DFT results

| Formula | Space group | Case | Theory | Result | experiment |
|---|---|---|---|---|---|
| Pb4C3Ge | No. 115 | -1% (001) biaxial strain | DFT (r2SCAN) | (001) out-of-plane strain 1.071 % | - |
| beta-Si3N4 | - | +1% axial strain in the [1-100] direction | DFT (PBE) | average strain perpendicular to the loading direction -0.265 % | - |
| thortveitite-type Y2Si2O7 | - | strained +1.12% in shear between [010] and [100] | SevenNet-l3i5 (machine-learned potential) | E(ε) − E(0) 0.257 meV/atom; shear stress τ 0.549 GPa | - |
| ordered ZnSe0.5Te0.5 | No. 156 | +0.75% (11-20) biaxial strain | Stillinger-Weber (force field) | E(ε) − E(0) 1.113 meV/atom; average in-plane normal stress (+ tensile, − compressive) 0.930 GPa | - |
| AuBiSn2O6 | No. 25 | - | DFT (PBE) | harmonic mean of the directional hole effective masses 1.698 mₑ | - |
| MoRe3 | No. 139 | - | MACE-MPA-0 (machine-learned potential) | volume per atom 15 Å^3/atom | - |
| fct FePt | - | - | DFT (PBEsol) | net spin moment 1.6 μ_B/atom | net moment 1.7 μB/atom |
| Sr2MnCoO6 | No. 123 | -2.4% (100) biaxial strain | DFT (LDA) | net spin moment 0.4 μ_B/atom | - |